Calculations on the (010) facet of Cd3SSe2 (space group Cc) (slab thickness = 19.1 Å) with PBEsol yield a calculated minimum direct band gap of 1.017 eV.
With HISS+SOC, we obtain for the (010) facet of Ag2CdS3SeSi (space group Cm) (slab thickness = 11.7 Å) a calculated minimum direct band gap of 2.764 eV.
Calculations on the (101) facet of LaNbO4 (space group I4_1/a) (slab thickness = 9.7 Å) with HSE12s yield a calculated minimum direct band gap of 5.613 eV. In experiments on bulk LaNbO4 (monoclinic fergusonite, C2/c), the band gap is 4.35 eV (powder, UV-vis diffuse reflectance).
With vdW-DF-cx, we obtain for Mo3ReS10Ta (space group Cm) (remark: doubtful: the gap is so narrow that the bands may be crossed or inverted) a calculated minimum direct band gap of 0.413 eV.
With HSE06, we obtain for Al3Ga2N5 (space group I4/mmm) a calculated minimum direct band gap of 4.341 eV. In experiments on Al3Ga2N5 (alloy, P63mc), the band gap is 5.0 eV (film, 10 K, band-edge photoluminescence peak).
With rev-vdW-DF2, we obtain for SiBiTe3 (space group R-3) a calculated minimum direct band gap of 0.826 eV. Experiment gives it a band gap of 0.25 eV (infrared absorption edge).
Calculations on Cd2Hg2MgS5 (space group I-4m2) with LDA yield a calculated minimum direct band gap of 0.706 eV.
Calculations on BiLiSr (space group Pnma) with LDA yield a calculated minimum direct band gap of 0.584 eV.